DFT results

| Compound | Space group | Case | Theory | Remark | Result | experiment |
|---|---|---|---|---|---|---|
| Co3CdO4 | R-3m, no. 166 | - | DFT (PBEsol) | not the ground state | lowest ω_opt(Γ) (< 0 if imaginary) 66.56 1/cm | - |
| GaTaTiC | P-3m1, no. 164 | - | MACE-MPA-0 (machine-learned potential) | - | isotropic shear modulus μ (Hill approximation) 105.9 GPa; Young's modulus (Voigt–Reuss–Hill average) 263.0 GPa; elastic stiffness c11 303.2 GPa; elastic stiffness c12 103.9 GPa; elastic stiffness c13 104.7 GPa; elastic stiffness c33 291.8 GPa | - |
| Y2TeSe | P4mm, no. 99 | same cell size and shape as In2TeSe | DFT (PBEsol) | - | average nearest-neighbor distance ⟨dNN⟩ 2.950 Å; average Y-site bond length (6 nearest neighbors) 3.035 Å | - |
| Ga3N2P | I-4m2, no. 119 | - | DFT-LDA | - | volume per atom 13.7 Å3/atom | - |
| Ag2MgSrSi2 | P-3m1, no. 164 | - | PET-OMAD-S (machine-learned potential) | - | volume per atom 20.1 Å3/atom | - |
| Co3AsTe4 | I-42m, no. 121 | - | DFT (PBEsol) | - | theoretical E_gap 0.00 eV | - |
| AlNbTiC | P-6m2, no. 187 | - | r2SCAN meta-GGA | - | electronic DOS in a window of about ±0.2 eV centered on the Fermi energy 0.339 states/eV per atom | - |
| monoclinic copper germanium sulfide | - | uniaxial strain ∥ [001]: +1.6% | HSE06 hybrid DFT | - | theoretical smallest valence-to-conduction band gap at the same k-point 1.174 eV | unstrained Cu2GeS3 (Cc): band gap = 1.59 eV (exciton photoluminescence) |
| MoTiSi3C5 | P3m1, no. 156 | -1% (0001) biaxial strain | r2SCAN meta-GGA | - | volume per atom 11.2 Å3/atom | - |
| BeCa | Pmma, no. 51 | - | mBEEF | doubtful: it includes the strain energy of another functional's geometry | enthalpy of mixing ΔH_mix with respect to pure P63/mmc beryllium and P63/mmc calcium 313.1 meV/atom | - |
| Mg2HgZn5Se8 | P3m1 | +3% uniaxial strain along [11-20] | DFT (PBEsol) | - | theoretical E_gap 0.45 eV | - |
| Cu4ZrLi | F-43m, no. 216 | sheared by +3% between the [110] and [001] axes | r2SCAN meta-GGA | - | lowest ω_opt(Γ) (< 0 if imaginary) 114.8 1/cm | - |